crystal & symmetry & case & functional & remark & result & experimental value \\
\hline
Rb6BiAs & No. 123 & 4.5 GPa & PET-OMat-S (machine-learned potential) & - & mean atomic volume 34.2 Å³ per atom & - \\
Ge2Au2Te5 & No. 164 & uniaxial [1-100] strain of -2.4%, laterally clamped & rev-vdW-DF2 & - & energy difference ΔE with respect to the unstrained lattice 4.867 meV per atom; stress along the uniaxial loading direction (positive for tension) -2.619 GPa & - \\
Cu2ScAlO4 & No. 164 & - & rSCAN & - & mean atomic volume 11.3 Å³ per atom & - \\
CuBSe2 & No. 156 & - & r2SCAN & doubtful: it includes the strain energy of another functional's geometry & ΔH_f 0.05 eV/atom & - \\
HfSi3C2Ge2 & No. 156 & - & rev-vdW-DF2 & - & volumetric mass density 5.953 g/cm³; nearest-neighbor distance averaged over all atoms 2.167 Å; a-axis length 3.095 Å; cell length c 29.05 Å; mean radius of the first coordination shell around the hafnium site 2.903 Å & - \\
SiGe5N8 & No. 82 & +2% equibiaxial strain in (001) & PBE & - & mean atomic volume 11.5 Å³ per atom & - \\
Mn5Co4Pd & No. 123 & - & PBEsol & - & volumetric mass density 8.706 g/cm³; nearest-neighbor distance averaged over all atoms 2.465 Å; a-axis length 2.849 Å; cell length c 14.50 Å; average distance from the Pd site to its 8 nearest neighbors 2.629 Å & - \\
In2GeHfO7 & No. 8 & - & PBE & - & ΔH_f -2.09 eV/atom & - \\
VTaHfC3 & P3m1 & - & PET-OMat-S (machine-learned potential) & - & bulk modulus K 267 GPa & - \\
Mg2NbTe2 & No. 194 & in the unit cell of Mg2SbTe2 & PBE+D3(BJ) & doubtful & mean density of states in a window of roughly ±0.2 eV centred on E_F 1.693 states/eV per atom & - \\
In2Ga2Se3Te & No. 42 & - & PET-OMat-S (machine-learned potential) & - & lowest optical-branch frequency at the BZ center (negative for an imaginary mode) -35.30 cm⁻¹ & - \\
CoAg & P-6m2 & -3% uniaxial strain along [11-20], other dimensions held & WC & - & magnetization M 0.88 Bohr magnetons per atom & - \\
Ge2SiN4 & No. 9 & uniaxial [010] strain of -3% & PBEsol & - & calculated E_g (direct) 2.679 eV & - \\
carbon dioxide & No. 152 & 5 GPa & PBE & - & mean atomic volume 7.2 Å³ per atom & CO2 (Pa-3) at ambient pressure: volume 14.82 Å³/atom (150 K, diffraction) \\
Pb3Cd3S2Se4 & No. 99 & +1.6% equibiaxial strain in (110) & r2SCAN & - & a-axis length 4.228 Å; cell length c 17.67 Å; volumetric mass density 7.040 g/cm³; nearest-neighbor distance averaged over all atoms 2.794 Å; shortest Pb–neighbor distance in the first coordination shell 2.805 Å; relative change in the (110) interplanar spacing -0.462 % & - \\
zinc-blende carborundum & - & +3% equibiaxial strain in (111) & GLLB-SC & - & electron effective mass m* 0.31 m_0 & unstrained SiC (zincblende, F-43m): electron mass 0.31 m_e \\